Simulation summary

We ran r²SCAN on neutral $\mathrm{O_{i}}$ in CSi$_{7}$ in Amm2 (C-rich limit, 32-atom supercell) and found that its formation energy is -3.21 eV. When a sheet of NbSnS2Se2 in Cm (2 layers) is calculated with PBE+D3(BJ), the ⟨d$_{NN}$⟩ is 2.526 Å, the thickness between the outermost atoms is 8.949 Å and the mean layer spacing is 5.781 Å. We ran GGA-PBEsol on Zn$_{6}$P$_{3}$IBr$_{2}$ in P31m and found that its isotropic shear modulus μ (Hill approximation) is 13.99 GPa, its Hill Young's modulus E$_{H}$ is 36.52 GPa, its max. Γ phonon freq. (computed cell) is 392.4 cm-1, its energy of mixing ΔE$_{mix}$ (reference states: Zn$_{2}$PI and Zn$_{2}$PBr, both in space group P3m1) is -1.924 meV/atom and its Poisson's ratio (Hill) is 0.305. We ran GGA-PBEsol on the (001) surface of Ca$_{2}$CuO$_{3}$ (dicalcium cuprate) in Immm (6.0-Å-thick slab) and found that its ⟨d$_{NN}$⟩ is 2.072 Å, its vertical distance between the film's topmost and bottommost nuclei is 3.861 Å and its minimum atomic pair distance r$_{min}$ is 1.890 Å. When Al substituting for Ge (10-fold site) in MoGeSi in Pmn21 (25% Al) is calculated with PBEsol+SOC, the D(E) averaged from about 0.4 eV below to about 0.4 eV above E$_{F}$ is 0.259 states/eV per atom. When GaIn$_{3}$Se$_{2}$S$_{2}$ in P3m1 is calculated with HSE06@PBE, the computed widest gap in the density of states around E$_{F}$ is 1.128 eV and the computed HOMO-LUMO gap is 1.128 eV. We ran GGA-PBE on TiBe in Imma and found that its mean separation ⟨d⟩ between titanium and its 12 closest neighbors is 2.707 Å. We ran PET-MAD-S 1.6 (machine-learned potential) on CsSrBr$_{3}$ (cesium strontium bromide) in Cm (remark: doubtful) and found that its mean atomic volume is 42.5 Å³/atom. We ran WC on a (001) film of PbSe (about 9 Å thick, with Mg for the outermost Pb) and found that its computed minimum vertical band gap is 0.664 eV. We ran CHGNet 0.3.0 (machine-learned potential) on RhGe in Pnma and found that its mean atomic volume is 15.5 Å³/atom. As measured, it has a volume of 15.01 Å³/atom (diffraction). When ZrS$_{2}$ (zirconium disulfide) in P2$_{1}$/c is calculated with r²SCAN, the computed band gap is 1.01 eV. Experimentally, ZrS2 (1T, P-3m1) has a band gap of 1.68 eV. We ran GGA-PBE on Sn in Cmce and found that its D(E) averaged from about 0.2 eV below to about 0.2 eV above E$_{F}$ is 0.572 states/eV per atom.